First-principles data

Within DFT-LDA, L12 ZrAl3 (Pm-3m) is found to have a calculated band-gap energy of 0.00 eV. In the lab, ZrAl3 (tetragonal, I4/mmm) shows a band gap of 0 eV (a metal, no gap).
Within PBE+D3(BJ), Re1 S4 W1 (P-6m2) is found to have a formation energy per atom of -0.65 eV/atom.
Within DFT (PBEsol), HfMoCN (P3m1) is found to have an a-axis lattice constant of 2.972 Å, a cell parameter along the c axis of 5.739 Å, a crystallographic density D_x of 11.36 g/cm3, a mean nearest-neighbour distance of 2.199 Å, a shortest center-to-vertex distance in the Mo coordination polyhedron of 2.158 Å and a longest Mo–X distance (X = first-shell neighbor) of 2.180 Å.
cubic potassium metatantalate ((111) biaxial strain, ε = +2.4%) was studied in DFT (PBE), where its lowest q = 0 optical phonon frequency ν_opt (minus sign if imaginary) equals -143.4 cm⁻¹.
Within HSE06@PBE, trilithium antimonide (Fm-3m) (cell parameters taken from Li3Bi) is found to have a calculated lowest direct band-gap energy E_dir of 2.515 eV. Experimentally, Li3Sb (Fm-3m) has a smallest direct gap of 3.1 eV (film, optical).
Within HSE06@PBE, Hg1 S4 Zn3 (P3m1) is found to have a calculated lowest direct band-gap energy E_dir of 1.738 eV.
Within GFN1-xTB (tight binding), alpha-titanium ((0001) biaxial strain, ε = +1.6%) is found to have a total energy per atom referenced to zero strain of 8.722 meV atom⁻¹ and an average in-plane stress (tensile positive) of 3.899 GPa.
chromium disilicide (P6_422) (uniaxial strain ∥ [0001]: +1.2%) was studied in DFT (PBEsol), where its electron band mass equals 0.79 m_e. As measured, unstrained CrSi2 (C40, P6222) has an electron mass of 20.2 m_e (density-of-states).
Within EAM (force field), Fe5Co2Pd2Pt (Amm2) (remark: doubtful: it relaxed to a cell whose proportions differ from the given one's by over 8%; without LO-TO splitting) is found to have a highest optical phonon frequency at Γ of 306 cm⁻¹.
C1 N2 V1 Zr2 (P3m1) was studied in DFT (PBEsol) (remark: doubtful: it includes the strain energy of another functional's geometry), where its formation energy per atom equals -1.36 eV/atom.
Within DFT-LDA, As1 B1 In1 Sb1 (R3m) is found to have a volume per atom of 22.3 Å³ per atom.
Within PET-OMat-S (machine-learned potential), an atomically thin sheet of Se4 Sn1 Ta1 (biaxially strained in plane by +2.4%) is found to have a total energy per atom referenced to zero strain of 8.583 meV atom⁻¹ and an average in-plane stress (tensile positive) of 1.282 N/m.
SrNiOTe (Cmcm) was studied in DFT (PBEsol), where its formation energy per atom equals -1.15 eV/atom.
Ge1 Sn1 Te2 (Cm) was studied in DFT (PBE), where its calculated lowest direct band-gap energy E_dir equals 0.479 eV.
Within DFT (PBE), Be15 Ni8 Ta6 (Fm-3m) is found to have a formation energy per atom of -0.41 eV/atom.
Zr2N2O (I4/mmm) (at 1.5 GPa) was studied in DFT (PBEsol) (remark: without LO-TO splitting), where its highest optical phonon frequency at Γ equals 770 cm⁻¹.